{"formula": "MgCr2O7", "sg": "Pa-3", "xc": "r²SCAN", "K_0 [GPa]": 40}
{"formula": "monoclinic C6 Lu1 Ta5", "sg": "C2/m", "xc": "r²SCAN", "K_0 [GPa]": 305}
{"formula": "cubic Al3 B3 Ba1 O10", "sg": "P2₁3", "xc": "r²SCAN", "K_0 [GPa]": 17}
{"formula": "Sc2HfO5", "sg": "Cmcm", "xc": "r²SCAN", "K_0 [GPa]": 171}
{"formula": "rhombohedral Mo26 Sb1", "sg": "R-3m", "xc": "r²SCAN", "K_0 [GPa]": 250}
{"formula": "orthorhombic F3 K1 Sn1", "sg": "P2₁2₁2₁", "xc": "r2SCAN+rVV10", "K_0 [GPa]": 18}
{"formula": "tetragonal Bi2 Cu1 Pb2", "sg": "P4bm", "xc": "r²SCAN", "K_0 [GPa]": 50}
{"formula": "BaSr2SiO5", "sg": "I4/mcm", "xc": "r²SCAN", "K_0 [GPa]": 94}
{"formula": "rhombohedral Ce1 O6 Sr2 Zr1", "sg": "R3", "xc": "r²SCAN", "K_0 [GPa]": 111}
{"formula": "orthorhombic Co2 Cr3 O12", "sg": "Pbcn", "xc": "r²SCAN", "K_0 [GPa]": 86}
{"formula": "orthorhombic Bi1 Cu2 S4 Sb1", "sg": "Pmn2₁", "xc": "r2SCAN+D4", "K_0 [GPa]": 58}
{"formula": "Mo7TeO24", "sg": "P1", "xc": "r²SCAN", "K_0 [GPa]": 50}
{"formula": "monoclinic O12 S1 Y2 Zr5", "sg": "P2₁/m", "xc": "r2SCAN+rVV10", "K_0 [GPa]": 162}
{"formula": "Mo3Au2Si6", "sg": "Immm", "xc": "r²SCAN", "K_0 [GPa]": 182}
{"formula": "LiNiSi2O6", "sg": "P21/c", "xc": "r2SCAN+U", "K_0 [GPa]": 92}
{"formula": "monoclinic Li2 Na3 Nb1 O6", "sg": "C2/c", "xc": "r²SCAN", "K_0 [GPa]": 53}
{"formula": "purple plague (AuAl₂)", "xc": "r²SCAN", "K_0 [GPa]": 119}
{"formula": "rhombohedral Ca2 Cd2 P2 Se1", "sg": "R-3m", "xc": "r²SCAN", "K_0 [GPa]": 59}
{"formula": "trigonal Al15 Mg4 N35 Si13", "sg": "P3m1", "xc": "r²SCAN", "K_0 [GPa]": 184}
{"formula": "ThCr2Si2-type LaCo₂Si₂", "xc": "r²SCAN", "K_0 [GPa]": 110}
{"formula": "triclinic Al14 O33 Sr12", "sg": "P1", "xc": "r²SCAN", "K_0 [GPa]": 96}
{"formula": "Tl3TaO4", "sg": "Imm2", "xc": "r²SCAN", "K_0 [GPa]": 23}
{"formula": "orthorhombic Bi3 Sc4 Te1", "sg": "Cmmm", "xc": "r2SCAN+rVV10", "K_0 [GPa]": 67}
{"formula": "monoclinic Ag1 Cu1 O2", "sg": "C2/m", "experimental value": "bulk modulus = 118.2 GPa (high-pressure X-ray powder diffraction to 36 GPa)", "xc": "r2SCAN+U+rVV10", "K_0 [GPa]": 85}